K₂AgAuTe₂ (#12)
functional: PBEsol
remark: without LO-TO splitting
highest optical phonon frequency at Γ: 209 1/cm

Ta2Cu3 (I4/mmm)
functional: PET-OMat-S (machine-learned potential)
shear modulus (VRH average): 37.43 GPa
VRH-averaged elastic modulus E: 104.3 GPa
elastic modulus C11: 192.5 GPa
elastic modulus C12: 145.6 GPa
elastic modulus C13: 158.1 GPa
elastic modulus C33: 167.5 GPa

KMgBiCl₆ (#149), under 3 GPa
functional: HSE06+BSE
binding energy of the first direct exciton: 0.963 eV
spectral position of the lowest-energy bright exciton: 4.071 eV
E_onset (α = 10 μm⁻¹): 4.001 eV
reflectivity at 589 nm: 11.71 %
real part of the complex refractive index at 589 nm: 2.040

Mn5Fe (Cm), -1.6% biaxial strain in the (100) plane
functional: HSEsol
computed band gap: 0.00 eV

Sr3C (Cmme), at 0.5 GPa
functional: HSE06
DOS within ~0.2 eV of E_F: 0.711 states/eV per atom

alpha-HgS, under 0.5 GPa
functional: LDA
volume per atom: 20.0 Å³ per atom
experiment: HgS (P3221) at ambient pressure: volume = 23.55 Å³/atom (diffraction)

Li₅HF₄ (#166), +3% biaxial strain parallel to (0001)
functional: SG4
volume per atom: 8.5 Å³ per atom

MnIr₃Al₂ (#164), under 20 GPa
functional: PBEsol
total magnetic moment per atom: 0.67 μB per atom

SrCaAl₂O₅ (#8)
functional: PBEsol
electron effective mass m*: 0.44 m0

LaCa6 (R-3)
functional: HSE06
DOS within ~0.2 eV of E_F: 1.209 states/eV per atom

PdAu2Sn4 (R-3m)
functional: r2SCAN
cell length a: 4.435 Å
c: 28.35 Å
theoretical density: 10.06 g/cc
mean nearest-neighbour (NN) spacing: 2.768 Å

C₇H₇ClO₄ (#2)
functional: PET-MAD-S 1.6+D3(BJ) (machine-learned potential)
volume per atom: 10.0 Å³ per atom
experiment: volume = 10.36 Å³/atom (120 K, diffraction)

stumpflite (PtSb)
functional: PBEsol
DOS within ~0.2 eV of E_F: 0.455 states/eV per atom
Fermi velocity averaged over the Fermi surface: 7.650 10⁵ m/s
shear modulus (VRH average): 35.04 GPa
VRH-averaged elastic modulus E: 97.11 GPa
elastic modulus C11: 182.7 GPa
elastic modulus C12: 125.3 GPa

Na₂InBiCl₆ (#146)
functional: r2SCAN
electron effective mass m*: 1.73 m0

Cu₃Ga (#221)
functional: MACE-MPA-0 (machine-learned potential)
polycrystalline longitudinal sound velocity: 4.578 km s⁻¹
transverse wave speed c_T in a polycrystalline solid: 2.205 km s⁻¹
Debye temperature Θ_D from the average sound velocity: 316.6 K

Sn5Ge3O8 (P4mm), +2.4% biaxial strain in the (001) plane
functional: LAK
directional harmonic mean hole mass ⟨1/m_h*⟩⁻¹: 3.515 m0

MnZnF₄ (#2)
functional: HSE06
remark: not the ground state
Debye temperature Θ_D from the average sound velocity: 382.4 K

Pb₄Fe₃O₈F (#123), under 3 GPa
functional: BEEF-vdW
total magnetic moment per atom: 0.72 μB per atom

Ta7Co6 (R-3m)
functional: v2-sregTM
DOS within ~0.4 eV of E_F: 1.001 states/eV per atom

coesite (SiO₂), uniaxial strain ε = -1.6% along [001]
functional: PBEsol
remark: doubtful: a label or description may not fit the structure that was computed
computed band gap: 5.59 eV
experiment: unstrained SiO2 (quartz, P3121): band gap = 9.0 eV (approximate)

LiAgPb2S3 (Cm)
functional: r2SCAN
electron effective mass m*: 0.29 m0

Cs₂SnCl₆ (#139), P4/mnc starting geometry
functional: PET-MAD-S 1.6 (machine-learned potential)
E − E(Fm3̄m): 0.02 meV atom⁻¹

orthorhombic perovskite SrZrO₃ (#62), +2% biaxial strain parallel to (100)
functional: PBE0
computed minimum vertical band gap: 5.918 eV

MoCuO₄ (#65)
functional: MACE-MPA-0 (machine-learned potential)
lowest ω_opt(Γ) (< 0 if imaginary): -149.3 1/cm

As₂O₃ (#160), uniaxial ε_[11̄00] = -3%, ε_⊥ = 0
functional: rVV10
remark: doubtful: it relaxed to a cell whose proportions differ from the given one's by over 8%
directional harmonic mean hole mass ⟨1/m_h*⟩⁻¹: 0.943 m0
E_strain: 7.349 meV atom⁻¹
σ_uniaxial (tensile > 0): -4.434 GPa

Hg2Zn3S2Te3 (R3m)
functional: MACE-MPA-0 (machine-learned potential)
E_f: -0.37 eV atom⁻¹

Zr3CO (R-3), on the lattice of Zr3NO
functional: MS0
DOS within ~0.2 eV of E_F: 0.399 states/eV per atom

CsMoSO₆ (#149)
functional: SOGGA
remark: doubtful
volume per atom: 15.5 Å³ per atom

Nb₄N₃ (#166)
functional: RPA@r2SCAN
E_f: -0.94 eV atom⁻¹

Cr₄InTe₈ (#216), ↑↑ spin arrangement
functional: r2SCAN
total magnetic moment per atom: 0.87 μB per atom

C₁₆H₆Cl₂N₄ (#14), under 3 GPa
functional: rVV10
electron effective mass m*: 1.71 m0

ScInS₂ (#164)
functional: SG4
remark: without LO-TO splitting
highest optical phonon frequency at Γ: 319 1/cm